DFT results

| Formula | Space group | System | Functional | Remark | Result | lab value |
|---|---|---|---|---|---|---|
| monoclinic Bi2InAu2 | P2_1/m, #11 | -1.6% (100) biaxial strain | SevenNet-0 (machine-learned potential) | doubtful: it relaxed to a cell whose proportions differ from the given one's by over 8% | average volume per atom 26.6 Å³/atom | - |
| A15 RhCr3 | - | +0.5% (001) biaxial strain | r²SCAN | - | average volume per atom 12.2 Å³/atom | - |
| Ti2W2CoPt3Si8 | C2/m | at 16 GPa | PBEsol | - | ρ 10.97 g/cm³; ⟨d_NN⟩ 2.471 angstrom; min. Pt–1NN distance 2.561 angstrom; longest Pt–neighbour distance in the first coordination sphere 2.637 angstrom; volume change -10.74 % | - |
| rhombohedral Ru6Co | R-3m, #166 | - | r²SCAN | - | net magnetization 0.32 μB/atom | - |
| orthorhombic In2MoSbO8 | Cmmm, #65 | - | SCAN | - | maximum local spin moment 0.860 μ_B | - |
| orthorhombic Ni3Co3WTa | Amm2, #38 | - | LDA | - | mean density of states in a window of roughly ±0.2 eV centred on E_F 0.528 states/eV per atom | - |
| SiP | R3m | - | HSE06+D3(BJ) | - | average volume per atom 19.2 Å³/atom | SiP (Cmc21): volume 20.64 Å³/atom (293 K, diffraction) |
| Cd7Sn2 | P-31m | - | LDA | doubtful: it includes the strain energy of another functional's geometry | enthalpy of formation 0.08 eV/atom | - |
| monoclinic Au7Ti5 | C2/m, #12 | - | TM | doubtful: it includes the strain energy of another functional's geometry | enthalpy of formation -0.35 eV/atom | - |
| monoclinic SnBePAs | Cc, #9 | - | HSE06 | - | calculated band gap 1.39 eV | - |
| hexagonal Ni3Nb4 | P6/mmm, #191 | - | LDA | - | mean density of states in a window of roughly ±0.2 eV centred on E_F 1.030 states/eV per atom | - |
| orthorhombic AlCdBr5 | Immm, #71 | - | HSE06 | - | calculated band gap 1.28 eV | - |
| trigonal ordered Ta0.5Nb0.5N | P-3m1, #164 | +0.75% (11-20) biaxial strain | MS-B86bl | - | mean density of states in a window of roughly ±0.2 eV centred on E_F 0.247 states/eV per atom; energy difference ΔE with respect to the unstrained lattice 2.141 meV per atom; mean in-plane normal stress in the tension-positive convention 4.657 GPa | - |
| trigonal Sn2CuNi8Au | P3m1, #156 | - | r2SCAN+rVV10 | - | average volume per atom 12.5 Å³/atom | - |
| SC16 GaAs | Pa-3 | +2.4% biaxial strain in the (001) plane | r²SCAN | - | ρ 5.497 g/cm³; ⟨d_NN⟩ 2.426 angstrom; min. Ga–1NN distance 2.426 angstrom; longest Ga–neighbour distance in the first coordination sphere 2.567 angstrom; strain component in the direction normal to (001) -1.179 % | unstrained GaAs (F-43m): density 5.32 g/cm³ (semi-insulating) |
| Ag2HfSO6 | Fm-3m | at 5 GPa | r2SCANh | - | calculated E_g (direct) 4.165 eV | - |
| MgTaAu6 | P4/mmm | -1.2% biaxial strain in the (100) plane | r²SCAN | - | c-axis lattice parameter 8.284 angstrom; ρ 16.43 g/cm³; ⟨d_NN⟩ 2.877 angstrom; min. Au–1NN distance 2.865 angstrom; longest Au–neighbour distance in the first coordination sphere 2.973 angstrom; strain component in the direction normal to (100) 2.247 % | - |
| wurtzite zinc(II) oxide | P6_3mc, #186 | -2.4% (10-10) biaxial strain | Tersoff (force field) | - | energy difference ΔE with respect to the unstrained lattice 6.815 meV per atom; mean in-plane normal stress in the tension-positive convention -3.412 GPa | - |
| orthorhombic AgCu | Pmma, #51 | - | LDA | doubtful | mean Fermi speed 9.349 10⁵ m/s | - |
| Ni3Cd | I4/mmm | - | PET-OMat-S (machine-learned potential) | - | Voigt–Reuss–Hill shear modulus 48.39 GPa; Hill-averaged Young's modulus 131.4 GPa; C11 187.3 GPa; C12 137.7 GPa; C13 134.9 GPa; C33 191.9 GPa | - |
| tetragonal SnAgLiN2 | P-4m2, #115 | - | PBEsol | - | average volume per atom 13.8 Å³/atom | - |
| monoclinic CoNb2Sb | P2_1/m, #11 | - | r²SCAN | - | mean distance between the Nb site and its first-shell neighbors 2.566 angstrom | - |
| rock salt vanadium mononitride | - | - | HSE06 | - | calculated band gap 0.00 eV | band gap 0 eV (NaCl type, a metal, no gap) |
| LaMnRuP2 | F222 | - | PBEsol | - | average volume per atom 16.1 Å³/atom | - |
| trigonal TlCaO6I | P312, #149 | - | PBEsol | without LO-TO splitting | highest Γ-point phonon frequency 673 cm-1 | - |
| orthorhombic Pb3ZnS3Se | Pmmm, #47 | - | HSE06 | doubtful: it includes the strain energy of another functional's geometry | enthalpy of formation -0.47 eV/atom | - |
| rhombohedral Kr (krypton) | R-3m, #166 | - | HSE06+D3 | - | ρ 2.497 g/cm³; ⟨d_NN⟩ 4.286 angstrom; a 4.288 angstrom; c-axis lattice parameter 31.51 angstrom; closest interatomic contact involving krypton 4.285 angstrom | Kr (solid, Fm-3m): density 2.801 g/cm³ (solid at melting point) |
| HfVIr6 | Fm-3m | - | r²SCAN | - | ρ 19.64 g/cm³; ⟨d_NN⟩ 2.744 angstrom; a 7.761 angstrom; average nearest-neighbor distance at the 12-coordinate V site 2.744 angstrom | - |
| tetragonal Mo4RuNb3 | P4/mmm, #123 | - | rSCAN | - | mean density of states in a window of roughly ±0.2 eV centred on E_F 0.877 states/eV per atom | - |
| Sr2Pt4AgSb3 | P-4m2 | -3% uniaxial strain along [001] | r²SCAN | - | energy difference ΔE with respect to the unstrained lattice 3.817 meV per atom; stress along the uniaxial loading direction (positive for tension) -2.003 GPa | - |
| monoclinic Nb2FeS6 | Cm, #8 | Cm-type order, 67% pairs of dissimilar atoms | r2SCAN+D3(BJ) | - | a 5.585 angstrom; cell length b 9.667 angstrom; c-axis lattice parameter 6.332 angstrom; ρ 4.406 g/cm³; ⟨d_NN⟩ 2.338 angstrom | - |
| tetragonal CuMn7N2 | P4/mmm, #123 | - | HSE06 | - | net magnetization 2.63 μB/atom | - |